Calculated properties

F2 I1 Na1 O2 in Cmcm, (010) plane strained biaxially by +2.4%
functional: PBEsol
lattice parameter along the a axis: 7.250 Å
b lattice parameter: 7.304 Å
c: 7.340 Å
ρ_calc: 3.757 g/cc
strain along the (010) plane normal: -0.672 %
experiment: F2 I1 Na1 O2 (Cmcm): a = 6.929, b = 7.274, c = 7.35 Å (293 K, diffraction, on the paper's own axes)

MoPt2Si3 in Pmc21, -1% uniaxial strain along [001]
functional: PBEsol
lattice parameter along the a axis: 3.500 Å
b lattice parameter: 9.149 Å
c: 5.408 Å
ρ_calc: 10.94 g/cc
average nearest-neighbor distance: 2.430 Å
shortest bond length from Mo to its first coordination sphere: 2.517 Å
experiment: MoPt2Si3 (Pmc21): a = 3.484, b = 9.151, c = 5.482 Å (293 K, diffraction, on the paper's own axes)

MoAs in I41md, -0.5% biaxial strain in the (001) plane
functional: PBEsol
D(E) averaged from about 0.2 eV below to about 0.2 eV above EF: 0.711 states/eV per atom
⟨vF⟩: 3.353 10⁵ m/s
elastic strain energy: 0.863 meV atom⁻¹
average of the two in-plane principal stresses (tension taken as positive): -1.658 GPa

hexagonal close-packed La, [112̄0] axis strained uniaxially by -2.4%
functional: BLYP
cell volume per atom: 40.1 Å³ per atom
experiment: unstrained La (Fm-3m): volume = 37.13 Å³/atom (diffraction)